DFT results

Within MACE-MPA-0 (machine-learned potential), neutral nitrogen in an interstitial position (N_{i}) in fluorite-type Al2Cu (24-atom cell, Al-rich growth conditions) is found to have an E_form of 0.55 eV.
The (100) surface of NbPO5 (P4/nmm) (16.1 Å film) was studied in PBE0@PBE, where its ionisation energy equals 9.33 eV.
Within PBE0@PBE, the (010) surface of Ba2LaO6Sb (C2/m) (film 9.1 angstroms in thickness) is found to have a calculated minimum direct band gap of 4.316 eV.
Cu4OSe (P-43m) was studied in PBEsol, where its average electron effective mass equals 0.51 mₑ.
The (11-20) surface of WAlN2 (P3m1) (7.4 Å film) was studied in rSCAN, where its work function φ equals 3.64 eV.
BiSbSe3 (R3m) was studied in PBE+D3(BJ) (remark: without LO-TO splitting), where its highest-frequency Γ mode without LO–TO splitting equals 193 cm-1.
Within PW91, a substitutional phosphorus impurity (P_{C}) in a sheet of C (1/32 substitution) is found to have an ionisation energy of 4.36 eV.
In experiments on Bi2O6Sr (P-31m), the optical gap is 2.0 eV (diffuse reflectance). Within PBEsol+D3(BJ), Bi2O6Sr (P-31m) is found to have a calculated energy band gap of 0.92 eV.
GeNi2 (Pnma) was studied in PBE, where its average DOS within approximately ±0.4 eV of the Fermi level equals 0.493 states/eV per atom.
Experimentally, GeS (Pnma) has a smallest direct gap of 1.7 eV (single crystal, 20 K, photoreflectance). Within HSE06@PBE, α-GeS is found to have a calculated minimum direct band gap of 1.963 eV.
As measured, bulk InN (P63mc) has a band gap of 0.7 eV (photoluminescence). The (11-20) surface of hexagonal InN (film 5.4 angstroms in thickness) was studied in PBE, where its calculated minimum direct band gap equals 0.384 eV.
MoO9Re2 (P-3m1) was studied in PBEsol, where its ρ_calc equals 6.308 g/cm³, its ⟨d_NN⟩ equals 1.878 angstrom, its lattice constant a equals 5.335 angstrom, its lattice parameter c equals 6.540 angstrom and its average bond length from Re to its 6 closest atoms equals 1.881 angstrom.
A neutral vacancy on the hydrogen sublattice (V_{H}) in a sheet of HLiO (cell size N_atoms = 24) was studied in PBE+D3(BJ) (remark: doubtful), where its ionisation energy equals 5.41 eV.
S substituting for As (site 5 of 6) in InGa4AlAs6 (P3m1) (16.7% S) was studied in LDA, where its calculated energy gap between occupied and unoccupied states equals 0.000 eV.
The (100) surface of CNTi4 (C2/m) (film 4.5 angstroms in thickness) was studied in PBE, where its average DOS within approximately ±0.2 eV of the Fermi level equals 0.599 states/eV per atom.
The (001) surface of Ti2CrSi6 (C222) (12.9 Å film) was studied in PBEsol (remark: doubtful: it includes the strain energy of another functional's geometry), where its specific surface energy equals 2.17 J/m^2.
Measurements on Ba2O6TiZr (alloy, Pm-3m) find a band gap of 3.3 eV (diffuse reflectance). Ba2O6TiZr (Pmm2) was studied in PBEsol, where its calculated widest band gap in the vicinity of the Fermi level equals 2.406 eV and its calculated energy gap between occupied and unoccupied states equals 2.406 eV.
Sc5GaN6 (C2/m) was studied in PBE, where its closest atom–atom distance equals 2.214 angstrom.
Within PBEsol, MgN8Si4Zn3 (P1) is found to have a ρ_calc of 4.451 g/cm³, a ⟨d_NN⟩ of 1.818 angstrom, a lattice constant a of 5.023 angstrom, a lattice constant b of 5.248 angstrom, a lattice parameter c of 6.295 angstrom and an average bond length from Zn to its 4 closest atoms of 2.043 angstrom.
Sb substituting for Ge (site 2 of 3) in Ge3Si3N8 (Cc) (1 in 6) was studied in PBEsol (remark: doubtful: the moment doesn't fit the electron count, so bands are partly filled on this k-mesh), where its total spin moment per cell equals 0.845 μB and its maximum site-projected spin moment equals 0.120 μB.
Within PBEsol, a neutral selenium-on-iron antisite defect (Se_{Fe}) in marcasite-type FeSe2 (Pnnm) (24-atom cell, Fe-rich growth conditions) is found to have an E_form of 5.06 eV.
The (100) surface of FeB-type HfSi (Pnma) (film 6.8 angstroms in thickness) was studied in PET-OMat-S (machine-learned potential), where its specific surface energy equals 2.31 J/m^2.
A neutral silicon-on-titanium antisite defect (Si_{Ti}) in SiTi (Cmmm) (32-atom cell, Ti-rich growth conditions) was studied in WC (remark: doubtful: it includes the strain energy of another functional's geometry), where its E_form equals 2.50 eV.
Within PBE, the (0001) surface of α-Zr (P63/mmc) (film 12.9 angstroms in thickness) is found to have a ⟨d_NN⟩ of 3.083 angstrom, a film thickness measured between the outermost atomic centers of 10.10 angstrom and a closest atom–atom distance of 3.047 angstrom.